{"compound": "zincblende ZnSe", "system": "+3% uniaxial strain parallel to [111]", "method": "DFT-PBEsol", "remark": "without LO-TO splitting", "highest optical phonon frequency at Γ [cm⁻¹]": 206, "expt.": "unstrained ZnSe (zinc blende, F-43m): highest zone-centre phonon = 205 cm⁻¹ (powder, 300 K, Raman scattering)"}
{"compound": "Cd₅STeSe₃", "space_group": "P1", "method": "BEEF-vdW", "atomic volume [Å3/atom]": 30.9}
{"compound": "Y4FeRuNi2", "space_group": "I4/mmm", "system": "-1.5% biaxial strain in the (110) plane", "method": "DFT-PBEsol", "atomic volume [Å3/atom]": 18.1}
{"compound": "Sr₂AsPS₆", "space_group": "R3", "method": "r2SCAN+D3(BJ)", "average electron effective mass [m0]": 0.98}
{"compound": "W₂InGaO₈", "space_group": "Imm2", "system": "at 6 GPa", "method": "AM05", "mean density of states in a window of roughly ±0.4 eV centred on E_F [states/eV per atom]": 0.438}
{"compound": "zinc-blende ZnS", "space_group": "F-43m", "system": "+1% biaxial strain in the (111) plane", "method": "DFT-r2SCAN", "energy relative to the unstrained structure [meV per atom]": 1.749, "direction-averaged in-plane stress σ_ip (positive for tension) [GPa]": 1.542}
{"compound": "Mg₂Hg₄Se₅Te", "space_group": "P3m1", "method": "PET-OMAD-S (machine-learned potential)", "ΔE_f [eV per atom]": -0.50}
{"compound": "SnGeTe₂", "space_group": "Pm", "method": "vdW-DF3-opt2", "atomic volume [Å3/atom]": 32.7}
{"compound": "In₄S₄TeSe", "space_group": "Imm2", "method": "DFT (LDA)", "ΔE_f [eV per atom]": -0.51}
{"compound": "body-centered cubic Nb", "system": "under biaxial strain of -1% in the (001) plane", "method": "SG4", "ρ_0λ within the basal plane [10⁻¹⁶ Ω m²]": 3.789, "product of resistivity and electron mean free path along the c direction [10⁻¹⁶ Ω m²]": 3.868, "energy relative to the unstrained structure [meV per atom]": 3.531, "direction-averaged in-plane stress σ_ip (positive for tension) [GPa]": -2.719}
{"compound": "inverse Heusler Mn₂RuSn", "system": "under biaxial strain of -0.5% in the (111) plane", "method": "DFT (LDA)", "mean density of states in a window of roughly ±0.2 eV centred on E_F [states/eV per atom]": 1.597, "Fermi-surface average of v_F [10⁵ m/s]": 1.405, "degree of spin polarisation around E_F [%]": -24.75, "largest single-site spin moment (m_max) [μ_B]": 3.108}
{"compound": "KAg₂RhF₆", "space_group": "R-3", "system": "in the unit cell of RbAg₂RhF₆", "method": "DFT-HSE06", "theoretical energy gap [eV]": 3.75}
{"compound": "CdGaSbSe", "space_group": "R3m", "system": "on the lattice of CdGaSbS", "method": "MVS", "theoretical minimum direct band gap [eV]": 1.769}
{"compound": "W2GaC", "space_group": "P63/mmc", "system": "at 1.5 GPa", "method": "HSE12", "lowest q = 0 optical phonon frequency ν_opt (minus sign if imaginary) [cm⁻¹]": 62.13}
{"compound": "Pd₆Au₂CdAg₃", "space_group": "I4mm", "method": "TM", "ΔE_f [eV per atom]": -0.13}
{"compound": "HgZnSSe", "space_group": "P3m1", "system": "+3% biaxial strain in the (0001) plane, other dimensions held", "method": "ωB97X", "theoretical energy gap [eV]": 4.86}